First-principles data

Calculations on Al2PN (space group Cm) with DFT (r2SCAN) yield a theoretical max. energy gap near EF of 2.711 eV and a theoretical energy gap between occupied and unoccupied states of 2.711 eV.
Calculations on a neutral lithium interstitial defect in Cd2 S5 Se1 Zn4 (space group Cm, monoclinic) (supercell of 36 atoms) with hybrid DFT (HSE06) yield a theoretical max. energy gap near EF of 2.095 eV and a theoretical energy gap between occupied and unoccupied states of 0.000 eV.
Calculations on BaZrO3 (barium zirconate) (space group I4/mcm, tetragonal) with hybrid DFT (HSE06) yield a theoretical max. energy gap near EF of 4.725 eV and a theoretical energy gap between occupied and unoccupied states of 4.725 eV. Experimentally, BaZrO3 (perovskite, Pm-3m) has a band gap of 5.0 eV (powder, optical spectroscopy).
Calculations on a neutral missing hydrogen atom (site 4 of 4) in F1 H4 Mn1 O5 P1 (space group P-1, triclinic) (supercell of 24 atoms) with hybrid DFT (HSE06) (remark: doubtful) yield a theoretical max. energy gap near EF of 2.283 eV.
Calculations on P substituting for N (site 4 of 4) in ZnAl4GeN6 (space group Cm) (1 in 18) with r²SCANh yield a theoretical max. energy gap near EF of 3.385 eV and a theoretical energy gap between occupied and unoccupied states of 3.385 eV.
Calculations on a scandium substitutional on zinc in InGaZnO4 (IGZO) (space group R3m, rhombohedral) (on 1 of 4 sublattice sites) with DFT (r2SCAN) yield a theoretical max. energy gap near EF of 2.014 eV and a theoretical energy gap between occupied and unoccupied states of 0.000 eV. In the lab, undoped InGaZnO4 (R-3m) shows a band gap of 3.27 eV (powder, optical gap).
With hybrid DFT (HSE06), we obtain for a gold substitutional on gallium in Ga2 S2 Te1 (space group I41md, tetragonal) (on 1 of 12 sublattice sites) a theoretical max. energy gap near EF of 2.517 eV and a theoretical energy gap between occupied and unoccupied states of 0.236 eV.
Calculations on Br6 Mg2 Ni1 (space group C2/m, monoclinic) with DFT (r2SCAN) yield a theoretical max. energy gap near EF of 2.359 eV and a theoretical energy gap between occupied and unoccupied states of 2.022 eV.
With hybrid DFT (HSE06), we obtain for an oxygen substitutional on nitrogen (next to 2 Ga and 2 In) in ordered In0.25Ga0.75N (space group Pmm2, orthorhombic) (on 1 of 16 sublattice sites) a theoretical max. energy gap near EF of 1.777 eV and a theoretical energy gap between occupied and unoccupied states of 0.000 eV. As measured, In0.25Ga0.75N (alloy, P63mc) has a band gap of 2.55 eV (film, 105 nm, 295 K, optical transmission).
Calculations on Cl6 K2 Sn1 Sr1 (space group R3, rhombohedral) with DFT (LDA) yield a theoretical max. energy gap near EF of 3.619 eV and a theoretical energy gap between occupied and unoccupied states of 3.619 eV.
With vdW-DF3-opt2, we obtain for Ga1 In2 N6 Sc3 (space group Amm2, orthorhombic) a theoretical max. energy gap near EF of 0.851 eV and a theoretical energy gap between occupied and unoccupied states of 0.851 eV.
With hybrid DFT (HSE06), we obtain for a neutral missing osmium atom in Os1 Ru1 Se4 (space group P2/m, monoclinic) (supercell of 24 atoms) a theoretical max. energy gap near EF of 0.474 eV and a theoretical energy gap between occupied and unoccupied states of 0.000 eV.
Calculations on a strontium substitutional on barium in Ba2 Sn1 Zn1 (space group Fm-3m, cubic) (on 1 of 16 sublattice sites) with r²SCAN50 (remark: doubtful) yield a theoretical max. energy gap near EF of 1.725 eV and a theoretical energy gap between occupied and unoccupied states of 1.725 eV.
Calculations on InSiTe3 (space group P-31m) with hybrid DFT (HSE06) yield a theoretical max. energy gap near EF of 0.960 eV and a theoretical energy gap between occupied and unoccupied states of 0.960 eV.
Calculations on a cadmium substitutional on indium in a sheet of Br3 In2 P3 Si2 (25% Cd doping) with hybrid DFT (HSE06) (remark: doubtful: the k-mesh, or the interpolation on it, may be too coarse) yield a theoretical max. energy gap near EF of 1.951 eV.
With DFT (LDA), we obtain for B1 Ga4 In2 P7 (space group Cm, monoclinic) a theoretical max. energy gap near EF of 0.754 eV and a theoretical energy gap between occupied and unoccupied states of 0.754 eV.
Calculations on Rb2 S4 Zn3 (space group Ibam, orthorhombic) with M08-SO yield a theoretical max. energy gap near EF of 5.362 eV and a theoretical energy gap between occupied and unoccupied states of 5.362 eV.
With DSH, we obtain for an iron substitutional on copper in chalcopyrite copper aluminum ditelluride (on 1 of 8 sublattice sites) a theoretical max. energy gap near EF of 1.904 eV, a theoretical energy gap between occupied and unoccupied states of 1.904 eV, a total magnetization of the cell of 3 Bohr magnetons and a maximum site-projected spin moment of 3.029 Bohr magnetons. In experiments on undoped CuAlTe2 (I-42d), the band gap is 2.06 eV (approximate).
Calculations on a selenium substitutional on carbon (site 3 of 3) in AgC4N3 (silver tricyanomethanide) (space group Cm, monoclinic) (on 1 of 16 sublattice sites) with N12-SX yield a theoretical max. energy gap near EF of 1.804 eV and a theoretical energy gap between occupied and unoccupied states of 1.757 eV.
With DFT (PBEsol), we obtain for a neutral In-on-Mn antisite (site 1 of 2) in InMn2GaO6 (space group R3) (40-atom cell) a theoretical max. energy gap near EF of 0.675 eV and a theoretical energy gap between occupied and unoccupied states of 0.000 eV.
Calculations on Ga substituting for Zn in LiZnCl3 (space group Cmc21) (1 in 6) with r²SCAN+D3(BJ) yield a theoretical max. energy gap near EF of 2.480 eV and a theoretical energy gap between occupied and unoccupied states of 0.783 eV.
With DD-RSH-CAM, we obtain for Ge substituting for Mg (6-fold site) in Mg2SiO4 (space group Cmc21) (1 in 20) a theoretical max. energy gap near EF of 6.058 eV and a theoretical energy gap between occupied and unoccupied states of 6.058 eV. Measurements on undoped Mg2SiO4 (forsterite, Pnma) find a band gap of 8.7 eV (300 K, normal-incidence specular reflectance).
Calculations on ordered Hf0.5Ti2.5N2O3 (space group Cm, monoclinic) with r²SCAN+D3(BJ)-ATM yield a theoretical max. energy gap near EF of 1.996 eV and a theoretical energy gap between occupied and unoccupied states of 1.996 eV.
With r²SCAN+rVV10, we obtain for Ag1 Au1 F6 (space group P312, trigonal) a theoretical max. energy gap near EF of 0.736 eV and a theoretical energy gap between occupied and unoccupied states of 0.736 eV.
With DD-RSH-CAM, we obtain for Sc substituting for Ta in LaTaO4 (space group Cmc21) (1 in 4) (remark: doubtful) a theoretical max. energy gap near EF of 3.687 eV.
With GW (G0W0@r²SCAN), we obtain for Nb substituting for Si (site 2 of 4) in SiO2 (space group P1) (25% Nb) (remark: doubtful) a theoretical max. energy gap near EF of 4.098 eV. As measured, undoped SiO2 (α-quartz, P3121) has a band gap of 8.9 eV.
Calculations on a strontium substitutional on barium in As2 Ba1 O8 Zr1 (space group C2/m, monoclinic) (on 1 of 4 sublattice sites) with r²SCAN+D3(BJ)-ATM yield a theoretical max. energy gap near EF of 4.458 eV and a theoretical energy gap between occupied and unoccupied states of 4.458 eV.
Calculations on ordered GaSe0.625S0.375 (space group P3m1, trigonal) with HSE06+D3(BJ) yield a theoretical max. energy gap near EF of 1.987 eV and a theoretical energy gap between occupied and unoccupied states of 1.987 eV.
Calculations on an antimony substitutional on gallium (site 1 of 2) in α′-gallium(III) sulfide (space group Cc, monoclinic) (on 1 of 24 sublattice sites) with HISS yield a theoretical max. energy gap near EF of 2.953 eV and a theoretical energy gap between occupied and unoccupied states of 2.953 eV. As measured, undoped Ga2S3 (Cc) has a band gap of 3.4 eV.
Calculations on a potassium substitutional on cesium (9-fold site) in Cs3HSe2O8 phase III (on 1 of 6 sublattice sites) with DD-RSH-CAM (remark: doubtful: the cells may differ in a second way, such as a distortion that only some of them made, so their differences needn't come from the stated change) yield a theoretical max. energy gap near EF of 8.975 eV and a theoretical energy gap between occupied and unoccupied states of 8.975 eV.
With evGW@r²SCAN, we obtain for ordered Ga0.75Al0.25As0.5Sb0.5 (space group Pm, monoclinic) a theoretical max. energy gap near EF of 0.504 eV and a theoretical energy gap between occupied and unoccupied states of 0.504 eV.
With hybrid DFT (HSE06), we obtain for a gallium substitutional on indium in In1 N1 O1 Zn1 (space group Pmc21, orthorhombic) (on 1 of 8 sublattice sites) a theoretical max. energy gap near EF of 1.175 eV and a theoretical energy gap between occupied and unoccupied states of 1.175 eV.